compound & symmetry & case & functional & result & measured \\
\hline
NaTa3N5 & Cmcm & (001) surface & DFT (PBE) & γ_surf 1.09 J/m2 & - \\
Pa2C2BrCl & P4mm & - & DFT (r2SCAN) & mass per unit volume 8.35 g/cm3; cohesive energy (E_coh) 6.31 eV/atom & - \\
LaOSe & Cmce & - & DFT (r2SCAN) & volume 21.0 Å^3/atom & - \\
aluminum nitride & - & - & DFT (r2SCAN) & formation enthalpy -1.63 eV/atom & formation enthalpy -318 kJ/mol (298 K, Kubaschewski thermochemical tables) \\
BaCu & P63/mmc & - & DFT (r2SCAN) & magnetic moment 0.00 μB/atom & - \\
Hf7N8 & R-3m & (0001) surface & DFT (r2SCAN) & workfunction 5.66 eV & - \\
Ca2AuN & Cmcm & - & DFT (PBE) & volume 20.1 Å^3/atom & volume 19.89 Å³/atom (diffraction) \\
Heusler Co2HfGa & - & - & DFT (r2SCAN) & formation enthalpy -0.46 eV/atom & - \\
PrMg2 & I4/mmm & - & DFT (r2SCAN) & mass per unit volume 3.84 g/cm3; signed distance to the hull of all other phases (positive above) 67 meV/atom; density of states at the Fermi energy 0.83 per eV per atom & - \\
CaCeBi2O6 & P2/m & - & DFT (r2SCAN) & formation enthalpy -2.37 eV/atom & - \\
KNa2BN2 & I4/mmm & - & r2SCAN+rVV10 & volume 14.9 Å^3/atom & - \\
B-doped Si (10^18.5 cm⁻³) grown at 1200 °C & - & - & VASP (PBEsol) & log10 p (cm^-3) 18.50; thermal ionisation energy of the acceptor 0.0263 eV; log₁₀(compensating charge density/cm⁻³) 13.04; dopant supersaturation -0.553 eV & - \\
MoSi2-type Zr2Pd & I4/mmm & (001) surface & r2SCAN+rVV10 & γ_surf 1.94 J/m2 & - \\
(0001) CaY2Cu3Si3 surface & P-6m2 & - & DFT (r2SCAN) & workfunction 1.80 eV & - \\
TlBiO2 & P21/m & - & r2SCAN+rVV10 & mass per unit volume 8.97 g/cm3; signed distance to the hull of all other phases (positive above) 38 meV/atom; cohesive energy (E_coh) 3.72 eV/atom & - \\
(121) SrAu2 surface & Imma & - & DFT (PBE) & workfunction 3.27 eV & - \\
Li2ZrF6 & P-31m & - & DFT (r2SCAN) & mass per unit volume 3.69 g/cm3; signed distance to the hull of all other phases (positive above) -10 meV/atom; cohesive energy (E_coh) 5.24 eV/atom & - \\
Ca in Al10Ga26N36 & - & - & VASP (HSE06 on PBE+U geometries) & defect level position above E_v 0.9343 eV; hole capture barrier height 0.109 eV; log₁₀ of the hole capture constant c_p -6.46 cm³/s; DLTS signal peak temperature T_p 416 K & - \\
La2Pa6As7 & Fm-3m & - & DFT (r2SCAN) & volume 26.9 Å^3/atom & - \\
Tl2CuScCl6 & R3 & - & r2SCAN+rVV10 & magnetic moment 0.00 μB/atom & - \\
Ra3BiN & Pm-3m & - & r2SCAN+rVV10 & mass per unit volume 8.11 g/cm3; cohesive energy (E_coh) 3.28 eV/atom; density of states at the Fermi energy 0.078 per eV per atom & - \\
CuSiBSe4 & I-4 & - & DFT (r2SCAN) & formation enthalpy -0.25 eV/atom & - \\
zavaritskite (bismuth oxide fluoride) & P4/nmm & - & optB86b-vdW & volume 14.6 Å^3/atom & volume 14.66 Å³/atom (diffraction) \\
3-fold coordinated V_O in HfO2 for Δμ(O) = −3.7 eV & - & - & hybrid DFT (HSE06) & first-electron relaxation energy 1.28 eV; optical trap depth of the first electron 3.38 eV; E_bind 0.000 eV & - \\